Calculated properties

Q: What does MACE-MPA-0+D3(BJ) (machine-learned potential) give for InAl5P6 (space group No. 8)?
A: The average volume per atom is 21.1 Å3/atom.

Q: What does PBEsol give for Ni4ThYB4C2 (space group No. 65)?
A: The average volume per atom is 10.9 Å3/atom.

Task: estimate the LDA result for Zn6Te3S2Se (space group No. 115).
Answer: average volume per atom 23.4 Å3/atom

Q: What does PBEsol give for AlCoO3 (space group No. 148)?
A: The average volume per atom is 8.5 Å3/atom.

Task: estimate the MACE-MPA-0 (machine-learned potential) result for TiHfZrGeO8 (space group No. 6).
Answer: average volume per atom 18.9 Å3/atom

Q: What does PBEsol give for K3B2Ta3O12 (space group No. 189)?
A: The average volume per atom is 13.1 Å3/atom.
When it is measured, the volume is 13.02 Å³/atom (diffraction).

Q: What does PBEsol give for ordered W0.5Mo0.5Si2 (space group No. 12)?
A: The average volume per atom is 13.3 Å3/atom.

Q: What does PBEsol give for Ag2Se (space group No. 63)?
A: The average volume per atom is 21.7 Å3/atom.
Measurements on Ag2Se (P212121) find a volume of 19.86 Å³/atom (290 K, diffraction).

Q: What does PBEsol give for In4Se3S (space group Pm-3m)?
A: The average volume per atom is 23.9 Å3/atom.

Task: estimate the PBE result for LuScAu2Sn2 (space group P-4m2).
Answer: average volume per atom 23.8 Å3/atom

Task: estimate the rev-vdW-DF2 result for ZnSe.
Answer: average volume per atom 23.5 Å3/atom
When ZnSe (F-43m) is measured, the volume is 22.55 Å³/atom (diffraction).

Q: What does PET-OMAD-S (machine-learned potential) give for MoCaSr2O6 (space group No. 225)?
A: The average volume per atom is 13.9 Å3/atom.
As measured, MoCaSr2O6 (P21/c) has a volume of 13.79 Å³/atom (diffraction).

Q: What does PBEsol give for MgZn2O3 (space group Cmc21)?
A: The average volume per atom is 11.9 Å3/atom.

Q: What does PBE give for MgZnSe2 (space group P3m1)?
A: The average volume per atom is 25.3 Å3/atom.

Q: What does PET-OMat-S (machine-learned potential) give for SbAs3 (space group No. 166)?
A: The average volume per atom is 25.0 Å3/atom.

Task: estimate the r2SCAN result for Zr2TiHfBa4O12 (space group No. 139).
Answer: average volume per atom 14.2 Å3/atom

Task: estimate the PBE result for ZrTiN2 (space group R-3m).
Answer: average volume per atom 10.9 Å3/atom

Q: What does PBE give for ZnLi2 (space group No. 160)?
A: The average volume per atom is 16.5 Å3/atom.

Q: What does GFN1-xTB (tight binding) give for ordered Sn0.25Si0.75 (space group No. 12)?
A: The average volume per atom is 24.0 Å3/atom.

Q: What does PBEsol give for SnInAu6 (space group No. 123)?
A: The average volume per atom is 18.2 Å3/atom.

Task: estimate the PET-MAD-S 1.6 (machine-learned potential) result for CuAu-type InCuSe2.
Answer: average volume per atom 24.6 Å3/atom
As measured, InCuSe2 (I-42d) has a volume of 24.30 Å³/atom (293 K, diffraction).

Q: What does PET-OMAD-S (machine-learned potential) give for AlSb?
A: The average volume per atom is 29.2 Å3/atom.
As measured, it has a volume of 28.86 Å³/atom (diffraction).

Task: estimate the PBE result for Cd3CoSe4 (space group Amm2).
Answer: average volume per atom 27.6 Å3/atom

Q: What does PBEsol give for Ni6CoMn (space group No. 123)?
A: The average volume per atom is 10.6 Å3/atom.

Q: What does PET-OMAD-S (machine-learned potential) give for Pb2SSe (space group R-3m)?
A: The average volume per atom is 27.1 Å3/atom.

Task: estimate the r2SCAN result for MgO.
Answer: average volume per atom 9.2 Å3/atom
Experimentally, MgO (Fm-3m) has a volume of 9.34 Å³/atom (300 K, diffraction).

Q: What does r2SCAN give for Cd2ZnCaO4 (space group No. 111)?
A: The average volume per atom is 15.4 Å3/atom.

Q: What does SevenNet-0 (machine-learned potential) give for ordered Hf0.75Zr0.25O2 (space group No. 121)?
A: The average volume per atom is 11.4 Å3/atom.

Task: estimate the PET-OMAD-S (machine-learned potential) result for InP.
Answer: average volume per atom 25.4 Å3/atom
Experimentally, InP (F-43m) has a volume of 25.03 Å³/atom (diffraction).

Task: estimate the r2SCAN result for L12 Pd3La.
Answer: average volume per atom 18.5 Å3/atom
In the lab, it shows a volume of 18.98 Å³/atom (diffraction).

Q: What does PBE+U give for TiZrHfPb3O9 (space group No. 156)?
A: The average volume per atom is 14.2 Å3/atom.

Q: What does PBE give for In3Sc4GdO12 (space group No. 156)?
A: The average volume per atom is 12.3 Å3/atom.